Computed values

Task: estimate the WC result for the (100) TaTiSi2 surface in Immm (d_slab = 7.1 Å) (remark: doubtful).
Answer: near-Fermi-level density of states (DOS, window half-width ≈ 0.2 eV) 0.681 states/eV per atom

Task: estimate the GGA-PBE result for Al6Sb2PAs3 in Cm.
Answer: density 3.645 g/cm³, mean nearest-neighbour distance 2.480 Å, lattice constant a 7.169 Å, lattice constant b 12.43 Å, c lattice constant 7.167 Å and β (conventional cell) 109.4 deg

Task: estimate the GGA-PBEsol result for TiZr in P-3m1.
Answer: lattice constant a 3.038 Å, c lattice constant 9.793 Å, density 5.902 g/cm³, mean nearest-neighbour distance 2.906 Å and shortest interatomic distance 2.803 Å

Q: What does PET-MAD-S 1.6 (machine-learned potential) give for the (001) ReSTe surface in F-43m (d_slab = 15.3 Å)?
A: The surface formation energy is 0.59 J m-2.

Task: estimate the GGA-PBEsol result for the (110) fluorite-type CuAl2 surface (d_slab = 8.1 Å).
Answer: mean nearest-neighbour distance 2.485 Å, slab thickness between the outermost nuclei 6.150 Å and shortest interatomic distance 2.479 Å

Q: What does GGA-PBEsol give for the (100) InAlTl2Se4 surface in I-42m (d_slab = 4.0 Å)?
A: The ionization energy is 5.59 eV.

Task: estimate the EAM (force field) result for the (010) AgAu3 surface in C2/m (d_slab = 4.3 Å).
Answer: surface formation energy 1.16 J m-2

Task: estimate the GGA-PBEsol result for the (111) surface of L12 Fe3Pd in Pm-3m (6.4 Å film).
Answer: mean nearest-neighbour distance 2.546 Å, slab thickness between the outermost nuclei 4.320 Å and shortest interatomic distance 2.529 Å

Task: estimate the GGA-PBEsol result for delafossite copper indium oxide.
Answer: formation energy from the elements -1.15 eV atom⁻¹

Q: What does GGA-PBE give for V3Ga3N8 in P-6 (remark: doubtful)?
A: The near-Fermi-level density of states (DOS, window half-width ≈ 0.4 eV) is 0.145 states/eV per atom.

Q: What does DFT-LDA give for a sheet of HfSeTe in P-3m1 (4 layers thick)?
A: The vacuum work function is 5.02 eV.

Q: What does GGA-PBE give for a (100) film of NiTiSi2 (~8 Å thick, indexed on the ordered crystal's axes)?
A: The vacuum work function is 4.29 eV.

Q: What does PET-OMat-S (machine-learned potential) give for Mo2W3 in Fmmm?
A: The volume is 16.0 Å³/atom.

Q: What does DFT-LDA give for the neutral C_i defect in Al6ThLu in P-6m2 (calculated in a cell of 24 atoms)?
A: The near-Fermi-level density of states (DOS, window half-width ≈ 0.4 eV) is 0.430 states/eV per atom.

Task: estimate the r²SCAN result for the neutral N_i defect in hcp copper in P6_3/mmc (calculated in a cell of 36 atoms).
Answer: near-Fermi-level density of states (DOS, window half-width ≈ 0.4 eV) 0.269 states/eV per atom

Q: What does GGA-PBEsol give for a sheet of In2Sb6Se6TeS5?
A: The mean nearest-neighbour distance is 2.677 Å, the distance between the outermost atomic planes is 6.986 Å, the lattice constant a is 7.880 Å, the lattice constant b is 13.73 Å, the average distance between Te and its 3 nearest neighbours is 2.954 Å and the average distance between S and its 3 nearest neighbours is 2.718 Å.

Q: What does GGA-PBEsol give for WGeSi in Cm?
A: The near-Fermi-level density of states (DOS, window half-width ≈ 0.2 eV) is 0.159 states/eV per atom.

Q: What does MACE-MPA-0 (machine-learned potential) give for the (001) Mg4Sb2O surface in I4/mmm (d_slab = 21.6 Å)?
A: The surface formation energy is 0.39 J m-2.

Q: What does GGA-PBEsol give for Pt4Pd2La9 in P1?
A: The formation energy from the elements is -0.82 eV atom⁻¹.

Task: estimate the DFT-LDA result for ZrTiN2 in R-3m.
Answer: calculated bandgap 0.00 eV

Q: What does r²SCAN give for the (11-20) AlGaNAs surface in P3m1 (d_slab = 5.3 Å)?
A: The calculated bandgap is 1.25 eV.

Q: What does GGA-PBE give for the neutral V_Mn defect in manganese diboride (MnB2) in P6/mmm (calculated in a cell of 24 atoms) (remark: not the ground state)?
A: The near-Fermi-level density of states (DOS, window half-width ≈ 0.4 eV) is 0.346 states/eV per atom, the degree of spin polarisation around E_F is 2.61 %, the total spin moment m_s of the cell is 11.91 μ_B and the maximum local spin moment is 2.114 μ_B.

Q: What does PBE0@PBE give for the (10-10) wurtzite gallium(III) nitride surface (d_slab = 5.5 Å)?
A: The electron affinity (EA) is 3.13 eV.
Experiment gives it an electron affinity of 4.06 eV ((10-10) face, scanning tunnelling spectroscopy in vacuum).

Task: estimate the MACE-MPA-0 (machine-learned potential) result for rhenium ditelluride (ReTe2) in Pa-3.
Answer: volume 23.2 Å³/atom